[HSE06] KLiMnCl6 (P312, trigonal): calculated bandgap = 2.43 eV
[HSE06] nickel monoboride (NiB) (I41/amd, tetragonal), (110) facet, 4.1 Å slab: calculated bandgap = 0.00 eV; vs experimental value: bulk NiB (Cmcm): band gap 0 eV (metallic, no gap)
[PBEsol] Li3ScB2O6 (P21/c, monoclinic), arsenic-for-oxygen substitution (site 3 of 3), site fraction 1/24: net spin magnetisation per cell = 1 Bohr magnetons, largest local spin magnetic moment μ_spin = 0.234 Bohr magnetons
[HISS] orthorhombic CuGeO3 (Pmma), Bi substituting for Cu, 1 in 6 (remark: not the ground state; doubtful): calculated largest eigenvalue gap in the neighborhood of the Fermi level = 1.273 eV; vs experimental value: undoped CuGeO3 (Pmma): optical gap 3.5 eV (roughly, at an unstated temperature, from the absorption edge)
[PBE0] Al5InGa2Te2Se6 (Pm, monoclinic): calculated bandgap = 1.86 eV
[HSE06] Pd3Ag4 (Immm), (010) surface, 9.9 Å film: calculated bandgap = 0.00 eV
[PBEsol] Au3Zn13 (Amm2, orthorhombic), neutral gold-on-zinc antisite (site 4 of 7), 32-atom supercell, Au-rich conditions: E_f = -0.59 eV
[optPBE-vdW] C15 LaRh2, gold-for-rhodium substitution, site fraction 1/16 (remark: doubtful: it includes the strain energy of another functional's geometry): ΔE_sub = -0.06 eV
[BEEF-vdW] (100) MgMnSi surface (P4/nmm, tetragonal), 9.5 Å slab: N(E) within ~0.2 eV of E_F = 0.677 states/eV per atom, spin polarization near E_F = -12.12 %, largest local spin magnetic moment μ_spin = 2.649 Bohr magnetons
[HSE06] TaMoSe3Te (Pmm2, orthorhombic), neutral molybdenum-on-tantalum antisite (next to 6 Se), 24-atom supercell (remark: doubtful: the cell's symmetry or starting geometry may have kept it from a lower structure): N(E) within ~0.4 eV of E_F = 0.399 states/eV per atom
[r²SCAN] Sn3Ge3Si2 (Pm, monoclinic), indium-for-tin substitution (next to 1 Ge, 1 Si and 2 Sn), site fraction 1/12: ΔE_sub = 0.06 eV
[PBEsol] Ga4Al2P3As3 (Pm, monoclinic), tin-for-phosphorus substitution (site 1 of 3), site fraction 1/6: ΔE_sub = 2.17 eV
[r²SCAN] (010) Hf3Rh2PdGaAl2 surface (Amm2, orthorhombic), 18.6 Å slab: work function Φ = 4.22 eV
[PBEsol] MnRh6Al5 (Cmmm), (010) surface, 18.9 Å film: work function Φ = 4.96 eV
[BEEF-vdW] Ni2AuCu (I-4m2, tetragonal): net spin moment = 0.15 μB/atom
[LDA] AuSnSb (P213, cubic): N(E) within ~0.4 eV of E_F = 0.433 states/eV per atom
[LDA] Ge2SbS3 (P21/m, monoclinic), free-standing 2D crystal, 2 ML: work function Φ = 5.16 eV
[r²SCAN] K3H2F (Immm, orthorhombic): VRH shear modulus G = 13.26 GPa, E_VRH = 32.47 GPa, Poisson's ratio (Hill) = 0.224, polycrystalline longitudinal sound velocity = 4.524 km/s, isotropic aggregate V_S = 2.697 km/s, elastic Debye temperature θ_D = 322.2 K
[r²SCAN] SrCaCu4O4 (I-4m2, tetragonal): hole effective mass (harmonic mean over directions) = 0.717 m_e, energy relative to the composition-weighted average of SrCu2O2 and CaCu2O2 in their I41/amd forms = 6.771 meV/atom
[MACE-MPA-0 (machine-learned potential)] Y2Pd6Sb3 (P31m), Ge substituting for Sb, 1 in 9: ΔE_sub = -0.21 eV
[SevenNet-l3i5 (machine-learned potential)] (100) SrSnS2 surface (Pmn21, orthorhombic), 6.2 Å slab: surface energy per unit area = 0.61 J/m²
[PBEsol] CsAcSSe (R3m, rhombohedral): bulk modulus B_0 = 32 GPa
[HSE12s] (111) IrRh3 surface (Pm-3m, cubic), 10.9 Å slab: calculated bandgap = 0.00 eV
[PBEsol] PdAuO2 (P63/mmc), Ga substituting for Au, 1 in 8: N(E) within ~0.4 eV of E_F = 0.560 states/eV per atom